* Ta2CrC2 (space group R-3m): GGA-PBEsol density 12.57 g/cm³, mean distance to the nearest neighbour 2.112 Å, lattice constant a 3.093 Å, lattice constant c 20.93 Å, mean distance from the Cr site to its 6 nearest neighbours 2.101 Å
* FeNiSi2 (space group Pmn21), -3% (001) biaxial strain: GGA-PBEsol lattice constant a 2.841 Å, lattice constant b 5.139 Å, lattice constant c 6.131 Å, density 6.333 g/cm³, mean distance to the nearest neighbour 2.246 Å, shortest distance from Si to its first shell of neighbours 2.233 Å
* WGe2SiO8 (space group Cmm2): optB86b-vdW density of states within about 0.4 eV of the Fermi level 0.238 states/eV per atom
* Ba4AlGa3Si4H4 (space group P3m1): MACE-MPA-0 (machine-learned potential) energy of formation -0.46 eV per atom
* Mn2Fe3Pt4Ni3 (space group Amm2), +3% axial strain in the [001] direction: GGA-PBE lattice constant a 3.624 Å, lattice constant b 16.16 Å, lattice constant c 5.532 Å, density 12.65 g/cm³, mean distance to the nearest neighbour 2.614 Å, shortest distance from Pt to its first shell of neighbours 2.622 Å
* PbSi3Ge4 (space group P3m1): SevenNet-0 (machine-learned potential) (remark: doubtful: it relaxed to a cell whose proportions differ from the given one's by over 8%) lowest optical phonon at the zone centre (negative if imaginary) 24.03 cm⁻¹
* scandium orthoniobate (ScNbO4) (space group P21), at the lattice parameters of YNbO4: GGA-PBEsol hole mass (harmonic mean over directions) 2.135 m_e
* Pt2Si3C3Sn2 (space group P3m1), -2.4% biaxial strain in the (11-20) plane: rVV10 calculated band gap 0.00 eV
* Ge3SiO8 (space group Cmmm), +2% (001) biaxial strain: GGA-PBEsol energy relative to the unstrained cell 7.888 meV/atom, mean in-plane stress, positive in tension 7.022 GPa
* Cu2PbO2 (space group C2/c), -2.25% (010) biaxial strain: SCAN (remark: doubtful) hole mass (harmonic mean over directions) 1.249 m_e
* Mg2Zn3O5 (space group R3m), -1% axial strain in the [0001] direction: SevenNet-0 (machine-learned potential) volume 12.3 Å³ per atom
* MoSTe (space group R3m): HSE06@PBE calculated band gap 0.90 eV
* BaSnNCl (space group R3m): r2SCAN+D3(BJ) calculated smallest direct gap 1.857 eV
* CsHgBr3 (space group Pm-3m): GGA-PBEsol volume 34.1 Å³ per atom [experiment: volume = 38.42 Å³/atom (diffraction)]
* PbSrTi2O6 (space group Fm-3m): MACE-MPA-0 (machine-learned potential) energy of formation -2.88 eV per atom
* Y2AlGaN4 (space group Pm): GGA-PBE mean distance from the Y site to its 4 nearest neighbours 2.266 Å
* InSe, sheet: RPBE ionization potential 5.84 eV
* K2CaC2O6 (space group R-3m), -3% biaxial strain in the (10-10) plane: GGA-PBEsol (remark: without LO-TO splitting) top optical phonon 1435 cm⁻¹ [experiment: unstrained K2CaC2O6 (R-3m): highest zone-centre phonon = 1401 cm⁻¹ (Raman spectroscopy)]
* TaW2CN2 (space group P3m1): PET-OMat-S (machine-learned potential) bulk modulus 350 GPa
* TiHf2NbO8 (space group Pmmm), -2.4% (100) biaxial strain: SevenNet-0 (machine-learned potential) volume 11.8 Å³ per atom
* AgCuAl2 (space group P2/m): PET-OMAD-S (machine-learned potential) volume 14.7 Å³ per atom
* AgFeBO3 (space group P-1): r²SCAN net moment 0.00 μB per atom
* gold (Au): RPBE+D3 density of states within about 0.2 eV of the Fermi level 0.293 states/eV per atom, mean Fermi velocity 13.32 10⁵ m/s, elastic constant C11 109.6 GPa, elastic constant C12 114.7 GPa, elastic constant C44 21.64 GPa [experiment: C11 = 192.5 GPa (single crystal), C12 = 163.8 GPa (fcc, single crystal, 298 K, adiabatic), C44 = 42 GPa (cubic, single crystal, 296.5 K)]
* Sn2GeSi (space group P3m1), +3% uniaxial strain along [0001]: LDA (remark: doubtful) energy relative to the unstrained cell 7.599 meV/atom